Simulation summary

Hf3Ta2WN6 [P-6] by optB88-vdW -> electronic density of states near the Fermi level (within about 0.4 eV) 0.225 states/eV per atom
Ga2AlAs3 [Imm2] by HSE06@PBE -> computed energy band gap 1.37 eV
CsCl-type CoSi [Pm-3m] by SCAN -> electronic density of states near the Fermi level (within about 0.2 eV) 0.321 states/eV per atom, DOS spin polarization near EF -43.11 %, maximum site-projected spin moment 0.933 μB
corundum-type In2O3 by DFT (r2SCAN) -> elastic modulus C33 226.7 GPa, elastic modulus C44 66.41 GPa
LiYZn6P5 [I4mm], at 1.5 GPa by PBE+D3(BJ) -> a-axis lattice constant 3.780 Å, unit-cell edge length c 30.53 Å, ρ 4.894 g/cm^3, mean nearest-neighbour distance 2.511 Å, shortest P nearest-neighbour distance 2.360 Å, largest P–ligand distance in the first coordination shell 2.553 Å
CrAsSe4, nanosheet, +1.5% biaxial strain in its plane by SevenNet-0 (machine-learned potential) -> E(ε) − E(0) 2.352 meV per atom, mean in-plane stress (σxx + σyy)/2 (negative in compression) 0.636 N/m
Ga2O3 [R3m] by DFT (r2SCAN) -> ρ 6.109 g/cm^3, mean nearest-neighbour distance 1.941 Å, a-axis lattice constant 3.140 Å, unit-cell edge length c 17.89 Å, mean distance between the Ga site and its first-shell neighbors 1.982 Å [observed: Ga2O3 (α (corundum), R-3c): density 6.4762 g/cm³ (297 K, X-ray density)]
BiSbS2I2 [Pmn2_1], +1.5% uniaxial strain along [100] by SevenNet-0+D3(BJ) (machine-learned potential) -> min. optical phonon freq. at Γ (imag. as negative) 25.71 cm-1
MnGaTe2I [P2/m] by PBE+U -> maximum site-projected spin moment 4.530 μB
LuLaRu6Si4 [P6/mmm], -1% biaxial strain in the (0001) plane by DFT (r2SCAN) -> electronic density of states near the Fermi level (within about 0.4 eV) 0.759 states/eV per atom, mean in-plane stress σ∥ (positive = tensile) -3.011 GPa
NiAs-type PtSn [P63/mmc], -0.5% uniaxial strain along [0001] by LAK -> electronic density of states near the Fermi level (within about 0.2 eV) 0.334 states/eV per atom, avg. Fermi velocity vF 10.90 10⁵ m/s
wurtzite Si0.5Ge0.5 [P6_3mc] by AM05 -> shear modulus (VRH average) 56.50 GPa, modulus of elasticity (Hill average) 137.2 GPa, total-energy difference E − E_Pmc21 18.56 meV per atom
ordered BaZr0.5Ti0.5O3 [Fm-3m], -1.5% uniaxial strain along [111] by TPSS (remark: doubtful: the result may have an error that comes from the set-up or the analysis) -> average electron effective mass 0.60 m_0
zinc-blende GaP [F-43m] by SevenNet-l3i5 (machine-learned potential) -> V/N 20.9 Å3/atom [observed: volume 20.24 Å³/atom (diffraction)]
cubic BaTiO3 [Pm-3m], +2.4% biaxial strain in the (001) plane, other dimensions held by DFT (PBEsol) -> average electron effective mass 0.60 m_0 [observed: unstrained BaTiO3 (P4mm): electron mass 6.5 m_e]
CsTiBr3 [P6_3/mmc] by HSEsol -> magnetic moment 0.20 μB/atom